C5N4 (R3c): theory against experiment

Bulk modulus
- calculated, rev-vdW-DF2: 9.55 GPa
- calculated, r²SCAN+D3(BJ): 10.17 GPa
- calculated, r²SCAN+rVV10: 11 GPa
- calculated, PET-MAD-S 1.6+D3(BJ) (machine-learned potential): 6.71 GPa
- calculated, DFT-r2SCAN: 2 GPa
- lab: 4.4 GPa (equation of state under compression)

Lattice constant c
- calculated, HSE06+D3: 11.58 Å
- calculated, r²SCAN+D3(BJ): 11.35 Å
- lab: 11.625 Å

Lattice constant a
- calculated, HSE06+D3: 8.983 Å
- calculated, r²SCAN+D3(BJ): 8.709 Å
- lab: 9.062 Å